Calculated properties

orthorhombic H₄CuO₂Cl₂ (No. 53), at a pressure of 7.5 GPa; r2SCAN+D3(BJ); magnetization M 0.11 Bohr magnetons per atom
tetragonal Nd₂CuO₄ (No. 139), fixed Dy₂CuO₄ cell; PBEsol; magnetization M 0.79 Bohr magnetons per atom
tetragonal MnFe₂Co (No. 139); PBEsol+SOC (remark: doubtful: the run may have ended in a false, metastable or unconverged electronic or spin state); magnetization M 0.46 Bohr magnetons per atom
Ce4IrSeS2 (P2/m); PBEsol+SOC; magnetization M 0.21 Bohr magnetons per atom
cubic USb (No. 221); HSE03; magnetization M 1.52 Bohr magnetons per atom
cubic HfFe₄Pt (No. 216), UUDD spin arrangement; PBEsol+SOC; magnetization M 0.00 Bohr magnetons per atom
tetragonal Nb₄W₅Co (No. 123); PBEsol; magnetization M 0.13 Bohr magnetons per atom
tetragonal LiFeSe₂ (No. 122); PBEsol (remark: not the ground state); magnetization M 0.33 Bohr magnetons per atom
hexagonal PuGa₂ (No. 191), +0.75% biaxial strain parallel to (112̄0); LDA; magnetization M 1.79 Bohr magnetons per atom
rhombohedral Mn₃WO₆ (No. 148), -1.5% strain along [112̄0], no Poisson relaxation; PBEsol (remark: not the ground state); magnetization M 1.50 Bohr magnetons per atom
orthorhombic Fe₁₄AlPb (No. 65); HSE12; magnetization M 2.46 Bohr magnetons per atom
tetragonal Rh₅Ni₂ (No. 139), at a pressure of 6 GPa; v2-sregTM; magnetization M 0.16 Bohr magnetons per atom
cubic Co₂NiAl (No. 225), under uniaxial strain of -1.6% in the [111] direction; PBEsol+SOC; magnetization M 0.58 Bohr magnetons per atom
ZrCo5NiGe6 (Cmm2), -2% biaxial strain in the (010) plane; PBEsol; magnetization M 0.03 Bohr magnetons per atom
Mn5Co6Al (Cmmm); BEEF-vdW; magnetization M 1.67 Bohr magnetons per atom
Cu3Au-type Ni₃In, ↑↓↑↓ spin stacking of (111) planes; r2SCAN; magnetization M 0.00 Bohr magnetons per atom
hexagonal MnNiSi (No. 194), at a pressure of 1.5 GPa; PBEsol; magnetization M 0.77 Bohr magnetons per atom; vs measured: MnNiSi (Pnma) at ambient pressure: saturation moment per atom 0.773 μB (300 K, at 20 kOe)
Hf2Mn4Al3 (P-3m1); MN15-L; magnetization M 1.22 Bohr magnetons per atom
orthorhombic VTe (No. 63); vdW-DF-cx; magnetization M 0.00 Bohr magnetons per atom
trigonal CsYMnCl₆ (No. 163); r2SCAN; magnetization M 0.56 Bohr magnetons per atom
hexagonal MnCoP (No. 189), fixed MnRhP cell; HSE06; magnetization M 1.89 Bohr magnetons per atom; vs measured: unstrained MnCoP (Pnma): net moment 1.01 μB/atom (from the magnetisation)
tetragonal Ti₅Co₄Ag (No. 123), under uniaxial strain of +1% in the [110] direction; r2SCAN (remark: doubtful); magnetization M 0.46 Bohr magnetons per atom
monoclinic ScTiTa₂O₈ (No. 3); HSE06; magnetization M 0.08 Bohr magnetons per atom
MnGa2SbO8 (Cmmm), at 15 GPa; HSEsol; magnetization M 0.17 Bohr magnetons per atom
triclinic C₁₄H₁₆Cu₂N₈S₄ (No. 2); HSE06+D3(BJ); magnetization M 0.05 Bohr magnetons per atom
tetragonal VNi₈ (No. 139); rev-vdW-DF2; magnetization M 0.12 Bohr magnetons per atom
TlCdCrI6 (P312); rSCAN; magnetization M 0.33 Bohr magnetons per atom
orthorhombic Mn₂ZrCSi (No. 63), ferromagnetic order; mTASK; magnetization M 1.00 Bohr magnetons per atom
D019 MoCo3 (P63/mmc), +1% biaxial strain in the (0001) plane, other dimensions held; PBEsol+SOC; magnetization M 0.21 Bohr magnetons per atom
tetragonal Ta₄CoW₅ (No. 123); HSE06; magnetization M 0.21 Bohr magnetons per atom
Mn3Ge (I4/mmm); r2SCAN; magnetization M 0.30 Bohr magnetons per atom; vs measured: saturation moment per atom 0.23 μB (D0_22, 298 K, composition Mn3.4Ge)
orthorhombic MoFeIr₂ (No. 47); PBEsol+SOC (remark: not the ground state); magnetization M 0.60 Bohr magnetons per atom